Simulation summary

Task: estimate the DFT (r2SCAN) result for TiAl3-type Pd3In.
Answer: average volume per atom 16.0 Å³ per atom

Task: estimate the PET-MAD-S 1.6+D3(BJ) (machine-learned potential) result for KMg4Sb3 (space group P4/mmm) (remark: doubtful).
Answer: isotropic average of the lattice thermal conductivity tensor at 300 K 2.445 W/(m·K), basal-plane (⊥ c) lattice thermal conductivity at T = 300 K 3.275 W/(m·K), κ_ph ∥ c at 300 K 0.787 W/(m·K) and average lattice thermal conductivity of the isotopically pure crystal at 300 K 2.536 W/(m·K)

Q: What does BEEF-vdW give for Sc2ZrGaC (space group P4/mmm) (remark: without LO-TO splitting)?
A: The highest optical phonon frequency at Γ is 569 cm⁻¹.

Task: estimate the DFT (r2SCAN) result for CuAl2-type AgIn2.
Answer: lattice parameter a 6.856 Å, unit cell dimension c 5.729 Å, ρ 8.323 g/cm^3, mean nearest-neighbor separation 2.929 Å, shortest center-to-vertex distance in the Ag coordination polyhedron 2.865 Å and largest Ag–ligand distance in the first coordination shell 2.962 Å
Measurements on it find a = 6.881, c = 5.62 Å (X-ray diffraction).